Simulation summary

ordered Rb0.2K0.8F, slab cut parallel to the (110) plane, ≈11-Å-thick layer, film plane {321} in the underlying cubic frame, outermost K exchanged for Tl | LDA | ionization energy: 6.50 eV
NaIn2I3 (Immm), (001) surface, 7.2 Å film | LDA | ionization energy: 5.03 eV
LiBeAs (P63mc, No. 186), (11-20) face, t_film = 3.8 Å | rev-vdW-DF2 | ionization energy: 4.07 eV
BaO, slab cut parallel to the (10-10) plane, ≈8-Å-thick layer | PBEsol | ionization energy: 2.85 eV
Si7C (I-42m, No. 121), (100) face, t_film = 10.3 Å | r2SCAN+rVV10 | ionization energy: 4.92 eV
wolframite-type GaTaO4, (001) face, t_film = 9.9 Å | r2SCAN | ionization energy: 7.24 eV
Mg2Zn3SSe4 (R3m), (11-20) surface, 8.0 Å film | EV93 | ionization energy: 5.62 eV
Sn2PtSe6 (C2/m), sheet, 1 layer | LDA | ionization energy: 5.77 eV
PdSnSe4 (C2/m), sheet, 4 layers | r2SCAN | ionization energy: 5.59 eV
MgCd2Zn2Se5 (R3m, No. 160), (11-20) face, t_film = 4.1 Å | r2SCAN+D3(BJ)-ATM | ionization energy: 6.11 eV
Cu2CrS4, neutral copper monovacancy (V(Cu)) in a sheet, calculated in a cell of 28 atoms | r2SCAN | ionization energy: 5.69 eV
ZnWO4, (001) film, about 8 Å thick ({101} on the underlying tetragonal axes) | PBEsol | ionization energy: 7.11 eV
Hf2PtS3Se3, sheet | HSE06 | ionization energy: 6.27 eV
ZrS2 (P21/m, No. 11), (100) face, t_film = 4.8 Å | EV93 | ionization energy: 5.65 eV; vs measured: ZrS2 (P-3m1): ionisation energy = 6.9 eV (single crystal, (001) face, photoemission threshold)
Sn2TeSe6 (C2/m), sheet, 1 layer | r2SCAN+D3(BJ) | ionization energy: 5.80 eV
H3OBr, neutral hydrogen monovacancy (V(H)) in a sheet, calculated in a cell of 35 atoms | r2SCAN (remark: doubtful) | ionization energy: 7.58 eV